DFT results

Fe3ErN4 (Cm) was studied in r2SCAN, where its volume equals 12 Å³/atom. FeCo2Si5 (R-3m) (no spin) was studied in r2SCAN, where its volume equals 12 Å³/atom. Within r2SCAN, TiTaN3 (Pnma) is found to have a volume of 9 Å³/atom. Within r2SCAN, Cu3Zn2O5 (C2) is found to have a volume of 11 Å³/atom. Within r2SCAN+U, NiBO2 (I-42d) is found to have a volume of 8 Å³/atom. trirutile LiFe<sub>2</sub>F<sub>6</sub> (P4<sub>2</sub>nm, tetragonal) was studied in r2SCAN+U, where its volume equals 11 Å³/atom. As measured, it has a volume of 11.34 Å³/atom (diffraction). Cu6ZnSn (P-1) was studied in r2SCAN, where its volume equals 14 Å³/atom. Cu<sub>3</sub>PdO<sub>3</sub> (P4<sub>1</sub>22, tetragonal) was studied in r2SCAN+U+rVV10, where its volume equals 12 Å³/atom.